DFT results

COSe (R3m, rhombohedral) | r2SCAN+D3(BJ) | volume: 23.0 Å³/atom
C$_{5}$H$_{6}$N$_{2}$O$_{5}$ (P$\bar{1}$, triclinic), ε$_{biax}$ = +2.4% in the (001) plane | rVV10 | volume: 9.3 Å³/atom; vs measured: unstrained C5H6N2O5 (P-1): volume = 9.51 Å³/atom (298 K, diffraction)